Simulation summary

Task: estimate the PBEsol result for Hf3Zr3O2 (C2) (-2% biaxial strain in the (001) plane).
Answer: maximum first-shell bond length around oxygen 2.247 Å and strain along the (001) plane normal 1.689 %

Task: estimate the PBEsol result for ZnMgO₂ (No. 99) (+0.75% [001] uniaxial strain).
Answer: calculated smallest valence-to-conduction band gap at the same k-point 2.833 eV
Measurements on ZnMgO2 (alloy, P63mc) find a band gap of 4.5 eV (film).